Crystal, Symmetry, System, Theory, Remark, Result, experiment
TiGeAs, "I4mm, no. 107", -, r²SCAN, -, V/N 16.0 Å^3/atom, -
CaZn₃Al₄, "P4/mmm, no. 123", -, r2SCAN+SOC, -, calculated band-gap energy 0.00 eV, -
RbCdIrBr₄Cl₂, "C2, no. 5", -, HISS, -, calculated band-gap energy 4.15 eV, -
PdAg, "P6̄m2, no. 187", -, MACE-MPA-0 (machine-learned potential), -, total energy with respect to the CuPt structure type 4.77 meV per atom, -
A-type La₂O₃, -, -, r²SCAN, without LO-TO splitting, ω_max(Γ) 443 cm⁻¹, "highest zone-centre phonon 408 cm⁻¹ (single crystal, Raman spectroscopy)"
Ir₂Ni₂GeSi, "P4mm, no. 99", -, HSE, -, DOS near E_F (about ±0.2 eV) 0.583 states/eV per atom, -
GaAl₂P₃, "Cmc2₁, no. 36", -, PET-MAD-S 1.6 (machine-learned potential), -, lattice thermal conductivity (κ_xx + κ_yy + κ_zz)/3 at 300 K 43.08 W/m-K; average lattice thermal conductivity of the isotopically pure crystal at 300 K 43.92 W/m-K, -
Y₂Ag₂Se₃S, "Cm, no. 8", -, HSE, -, V/N 25.6 Å^3/atom, -
CaCuO2, P4/mmm, +1% biaxial strain in the (100) plane, r²SCAN, without LO-TO splitting, ω_max(Γ) 617 cm⁻¹, "CaCuO2 (infinite-layer, P4/mmm): highest zone-centre phonon 573 cm⁻¹ (film, 300 K, infrared reflectivity)"
CdZn4Se4Te, R3m, -, r²SCAN, -, cell parameter a 4.113 angstrom; c-axis lattice parameter 51.12 angstrom; density ρ 5.436 g cm⁻³; average nearest-neighbor distance 2.496 angstrom; shortest Te–X distance (X in the first shell) 2.629 angstrom; first-shell Te bond distance (max.) 2.738 angstrom, -
NbWSi₂C₄, "P3m1, no. 156", -, SG4, -, DOS near E_F (about ±0.2 eV) 0.336 states/eV per atom, -
RbCuZnSe₂, "Cmme, no. 67", -, HISS, -, V/N 26.5 Å^3/atom, -
Cd₂Fe₃Si, "R3̄m, no. 166", -, rSCAN, -, magnetic moment per atom 1.24 μ_B/atom, -
SnPt₃S₄Se₂Te₂, "Cm, no. 8", -, r2SCAN+D3(BJ), -, maximum phonon frequency at Γ (simulation cell) 317.2 cm⁻¹; formation energy referenced to the Pm phases of Pt₂S₂SeTe and Sn₂S₂SeTe -11.23 meV per atom, -
Mg₂BiSbO₆, "R3̄, no. 148", -, TM, doubtful: it includes the strain energy of another functional's geometry, heat of formation -2.04 eV/atom, -
InGa3P4, Amm2, -, HSE, -, calculated E_g^dir 1.978 eV, -
FrRbKH₃, "C2/m, no. 12", -, r2SCAN+rVV10, -, directionally averaged hole effective mass (harmonic mean) 0.822 m₀; formation energy referenced to the P3̄m1 phases of FrK₂H₃ and FrRb₂H₃ 2.540 meV per atom, -
TaWSe3S, Pm, -1.5% biaxial strain in the (001) plane, r2SCAN+D3(BJ), -, DOS near E_F (about ±0.2 eV) 0.501 states/eV per atom; energy difference ΔE with respect to the unstrained lattice 7.237 meV per atom; average in-plane stress (tensile positive) -3.704 GPa, -
CoPt₃Al₄, "R3, no. 146", at 6 GPa, EAM (force field), -, wavenumber of the lowest-lying optical phonon at the Brillouin zone centre (negative if imaginary) 58.70 cm⁻¹, -
trigonal BaSi2, P-3m1, -, r2SCAN+SOC, -, DOS near E_F (about ±0.2 eV) 0.277 states/eV per atom; mean carrier speed at the Fermi energy 5.688 10⁵ m/s, -
MgAg₂SnSe₄, "I4̄2m, no. 121", -, MACE-MPA-0 (machine-learned potential), -, V/N 28.4 Å^3/atom, -
CaMg₂H₆, "P4/mmm, no. 123", -, PET-OMAD-S (machine-learned potential), -, bulk modulus B 44 GPa, -
Cs2NaInCl4, P2/m, -, GGA-PBEsol, -, heat of formation -1.63 eV/atom, -
IrPSe, "P2₁3, no. 198", -, DFT-LDA, without LO-TO splitting, ω_max(Γ) 428 cm⁻¹, -
CaLaZn₄, "Imm2, no. 44", -, r²SCAN, -, V/N 21.6 Å^3/atom, -
HfV₂SiC₄, "P3m1, no. 156", -, HSE, -, DOS near E_F (about ±0.2 eV) 0.245 states/eV per atom; arithmetic mean of the Voigt and Reuss shear moduli 35.05 GPa; E_VRH 99.29 GPa; elastic tensor component C11 311.7 GPa; elastic tensor component C12 132.8 GPa; elastic tensor component C13 144.9 GPa, -
ZrMo₂C, "P6₃/mmc, no. 194", -, DFT-LDA, -, DOS near E_F (about ±0.2 eV) 0.871 states/eV per atom, -
CdZn₄S₄Se, "R3m, no. 160", -, SCAN, -, calculated E_g^dir 1.207 eV, -
SrPdPt₂O₆, "Cmmm, no. 65", +1.5% biaxial strain in the (100) plane, r²SCAN, -, cell parameter a 7.264 angstrom; unit-cell parameter b 10.57 angstrom; c-axis lattice parameter 3.267 angstrom; density ρ 9.008 g cm⁻³; average nearest-neighbor distance 2.062 angstrom; shortest Pd–X distance (X in the first shell) 2.037 angstrom, -
Ti₂HfN₃, "Immm, no. 71", on the lattice of Ti2NbN3, r²SCAN, -, room-temperature resistivity 19.2 uOhm cm, -
BaBeSbH, "P3m1, no. 156", -, r²SCAN, without LO-TO splitting, ω_max(Γ) 1519 cm⁻¹, -
In3Ga2Al2P7, R3m, -, PET-OMAD-S+D3(BJ) (machine-learned potential), -, heat of formation -0.29 eV/atom, -